DFT (PBE) gives trirutile Ta2NiO6 a lattice parameter a of 4.785 Å and a lattice constant c of 9.113 Å. In the lab, it shows a = 4.7, c = 9.1 Å (trirutile).

MS2 predicts that Ag2KSbS4 (I-42m) has a mean atomic volume of 25.4 A^3/atom. Experimentally, it has a volume of 25.01 Å³/atom (diffraction).

RPBE predicts that Nb2Mn4O9 (P-3c1) has a formation energy of -1.91 eV/atom.

SCAN gives NaTl-type InLi a K0 of 37 GPa. In the lab, InLi (Fd-3m) shows a bulk modulus of 47 GPa.